DFT results

NaSrGeNbO6 in F-43m, at the lattice parameters of NaSrSnNbO6
functional: HSE06 hybrid DFT
calculated energy gap: 3.9 eV

Mo3Pt5 in Pbam
functional: MEAM (force field)
arithmetic mean of the Voigt and Reuss shear moduli: 80.51 GPa
Young's modulus (Voigt–Reuss–Hill average): 218.9 GPa
energy relative to the P4/mmm phase: -40.23 meV per atom
ν_VRH: 0.360
longitudinal sound velocity vl (polycrystalline): 4.558 km s⁻¹
transverse wave speed cT in a polycrystalline solid: 2.134 km s⁻¹

4H-SiC in P63mc, started as P63mc
functional: r2SCAN meta-GGA
energy relative to the P3m1 phase: 0.02 meV per atom

Mg4HgPbSe4Te2 in Cm
functional: HSE06 hybrid DFT
calculated energy gap: 1.7 eV

BaCoSn3 in I4mm
functional: OFR2
electronic DOS in a window of about ±0.2 eV centered on the Fermi energy: 0.533 states/eV per atom

ordered CuGa0.5Al0.5O2 in P-3m1, (0001) plane strained biaxially by +0.8%
functional: DFT (PBEsol)
E(ε) − E(0): 0.526 meV per atom

Al2Ti2O7 in Fd-3m
functional: N12
ΔHf: -2.5 eV per atom

Ti3SbO2 in P-3m1, at p = 12 GPa
functional: optB88-vdW
electronic DOS in a window of about ±0.2 eV centered on the Fermi energy: 0.792 states/eV per atom

Al2NbB4 in Immm
functional: r2SCAN meta-GGA
calculated density: 4.707 g/cm3
mean nearest-neighbour distance: 2.000 Å
cell parameter a: 3.053 Å
lattice constant b: 3.450 Å
unit-cell edge length c: 12.73 Å
average Al-site bond length (7 nearest neighbors): 2.307 Å

Pb3CdS2Se2 in R3m, -2.25% biaxial (11-20) strain at constant perpendicular cell length
functional: r2SCAN meta-GGA
remark: doubtful
electron effective mass: 0.25 m_e

InGaAl4As4P2 in Cm
functional: DFT (PBEsol)
mean atomic volume: 23 Å³/atom

ordered NbReS3.5Te0.5 in Pm, under uniaxial strain of +0.5% in the [010] direction
functional: MACE-MPA-0+D3(BJ) (machine-learned potential)
E(ε) − E(0): 0.153 meV per atom
uniaxial stress (+ tensile, − compressive): 0.504 GPa

EuGaPb in P63/mmc
functional: SevenNet-0 (machine-learned potential)
mean atomic volume: 29 Å³/atom

Rb2SeCl4Br2 in I4/mmm, at the lattice parameters of Rb2SCl4Br2
functional: HSE06 hybrid DFT
calculated energy gap: 2.8 eV

RbTlSc2S4 in P-6m2
functional: r2SCAN meta-GGA
arithmetic mean of the Voigt and Reuss shear moduli: 31.73 GPa
Young's modulus (Voigt–Reuss–Hill average): 79.58 GPa
elastic modulus C11: 97.45 GPa
elastic modulus C12: 32.71 GPa
elastic modulus C13: 29.86 GPa

K2UO4 in I4/mmm, (100) plane strained biaxially by +2%
functional: DFT (PBEsol)
minimum optical phonon frequency ω_min at the Γ point (imaginary modes negative): 83.79 cm-1
average ε∞: 3.791
polarization-averaged long-wavelength refractive index: 1.947

C12F8AuN5O3 in C2
functional: rVV10
remark: doubtful
electron effective mass: 4.90 m_e

AgInS2 in Pna21
functional: DFT (PBEsol)
mean atomic volume: 24 Å³/atom
lab value: volume = 24.22 Å³/atom (diffraction)

Mn2Fe5In in I4/mmm, at the lattice parameters of Mn2Fe5Al
functional: r2SCAN meta-GGA
electronic DOS in a window of about ±0.2 eV centered on the Fermi energy: 0.622 states/eV per atom
spin polarization around the Fermi energy: 3.31 %
maximum local spin moment: 2.733 μ_B

Pb2AlBiO6 in I4/m
functional: WC
calculated minimum direct energy gap: 0.891 eV

AgGaSe2 in Aem2
functional: MS1
remark: doubtful: it includes the strain energy of another functional's geometry
energy relative to the I-42d ordering: 43.64 meV per atom

Y4Rh3Pt in P4/mmm, +2% biaxial strain in the (110) plane
functional: DFT (PBEsol)
remark: doubtful
E(ε) − E(0): 7.301 meV per atom

Nb5W4 in I4/mmm, -1.5% biaxial (001) strain at constant perpendicular cell length
functional: r2SCAN meta-GGA
calculated energy gap: 0.0 eV

Cd3Sn2Se2Te3 in C2/m, (001) plane strained biaxially by -0.75%
functional: HSE06 hybrid DFT
calculated energy gap: 0.0 eV

Nb3NiO8 in Cm
functional: rev-vdW-DF2+U
electronic DOS in a window of about ±0.4 eV centered on the Fermi energy: 0.214 states/eV per atom
spin polarization around the Fermi energy: -2.27 %
maximum local spin moment: 1.766 μ_B

PdIn6 in P4/mmm
functional: TPSS
electronic DOS in a window of about ±0.2 eV centered on the Fermi energy: 0.492 states/eV per atom

BaCa2ZnSi2O8 in P-3m1
functional: rigid-ion Morse (force field)
remark: without LO-TO splitting
ω_max(Γ): 977 cm-1

ordered Cd0.75Zn0.25Se0.5Te0.5 in R3m
functional: DFT-LDA
elastic modulus C33: 90.29 GPa
elastic modulus C44: 13.30 GPa
ν_VRH: 0.377
longitudinal sound velocity vl (polycrystalline): 3.639 km s⁻¹
transverse wave speed cT in a polycrystalline solid: 1.618 km s⁻¹
elastic Debye temperature θD: 178.5 K

Cs2LiIrO6 in Fm-3m
functional: TASK
electron effective mass: 1.11 m_e

CsRbVF2Br4 in I-4m2
functional: r2SCAN meta-GGA
calculated energy gap: 1.2 eV

Y2W in I4/mmm, at p = 4 GPa
functional: DFT (PBEsol)
remark: doubtful: it relaxed to a cell whose proportions differ from the given one's by over 8%
mean atomic volume: 24 Å³/atom

Fe2PtPd in Pmmm
functional: DFT-LDA
electronic DOS in a window of about ±0.2 eV centered on the Fermi energy: 0.662 states/eV per atom
average vF: 4.356 10⁵ m/s
spin polarization around the Fermi energy: -42.21 %
maximum local spin moment: 2.761 μ_B
element-resolved orbital moment for the most magnetic element: 0.083 μ_B